compound  space group  system  theory  remark  result  measured
hexagonal PtNi5  P-6m2, #187  keeping the CoNi5 lattice  PET-OMat-S (machine-learned potential)  without LO-TO splitting  highest zone-center phonon 336 cm-1  -
orthorhombic CsAlSeS  Ama2, #40  -  HSE06  -  calculated band gap 3.95 eV  -
tetragonal Mo7Cu  P4/mmm, #123  keeping the Mo7Ag lattice  r2SCAN  -  calculated band gap 0.00 eV  -
monoclinic WP2  C2/m, #12  -  PBEsol  -  bulk modulus 207 GPa  WP2 (Cmc21): bulk modulus 234 GPa (equation-of-state fit to compression data)
Ca2AgGaTe4  I-42m  -  r2SCAN  -  electron effective mass 0.22 m_e  -
orthorhombic Ga4N3As  Pmm2, #25  -  LDA  -  volume 13.3 Å³/atom  -
monoclinic NaAgAu2Se2  C2/m, #12  -  r2SCAN  -  volume 26.7 Å³/atom  -
tetragonal CdSb2  P43212, #96  -  HSE06  -  bulk modulus 37 GPa  -
Ti3Pd2  I4/mmm  -  PBEsol  -  volume 15.6 Å³/atom  -
rhombohedral Zn5S4Se  R3m, #160  -  HSE06  -  electron effective mass 0.18 m_e  -
triclinic HfZr2Se3S3  P1, #1  -  HISS  -  calculated smallest direct gap 2.355 eV  -
orthorhombic Ba6Sr2MgCa3  Imm2, #44  -  SOGGA  -  volume 48.0 Å³/atom  -
MgCdSe2  R3m  -  DD-PBE0+SOC  -  calculated band gap 2.40 eV  -
cubic YRhCuZn  F-43m, #216  -  HSE06  -  density of states within about 0.2 eV of the Fermi level 0.459 states/eV per atom; mean Fermi velocity 6.587 10⁵ m/s; shear modulus (Hill average) 4.21 GPa; Young's modulus (Hill average) 12.46 GPa; elastic constant C11 109.6 GPa; elastic constant C12 101.3 GPa  -
cubic ReO3  -  at p = 3 GPa  LDA  without LO-TO splitting  highest zone-center phonon 765 cm-1  -
Ta4Rh  I4/m  -  r²SCAN+SOC  -  density of states within about 0.2 eV of the Fermi level 0.639 states/eV per atom  -
monoclinic MgCu2In2S5  Cm, #8  -  HSE06  -  lattice constant a 20.57 Å; lattice constant b 3.970 Å; lattice constant c 5.541 Å; density 4.123 g/cm³; mean distance to the nearest neighbour 2.372 Å; β of the conventional cell 105.6 °  -
TaAu2  I4/mmm  on the lattice of HfAu2  LDA  -  density of states within about 0.2 eV of the Fermi level 0.821 states/eV per atom; mean Fermi velocity 3.613 10⁵ m/s  -
cubic Be4IrAl  F-43m, #216  -  PBEsol  -  electron effective mass 0.21 m_e  -
rhombohedral SrAlInSnO6  R3, #146  biaxially strained by +2% in the (11-20) plane  PBEsol  without LO-TO splitting  highest zone-center phonon 565 cm-1  -
zinc-blende CuO  -  -  HSE06  -  density of states within about 0.2 eV of the Fermi level 0.828 states/eV per atom; mean Fermi velocity 3.998 10⁵ m/s  -
trigonal CrHfWN3  P3m1, #156  -  TM  -  volume 10.0 Å³/atom  -
zinc-blende BP  F-43m  -  HSE06  -  calculated band gap 2.05 eV  band gap 2.2 eV (powder, optical spectroscopy)
Cs2SnCd2Te4  C2/m  -  LDA  -  electron effective mass 0.30 m_e  -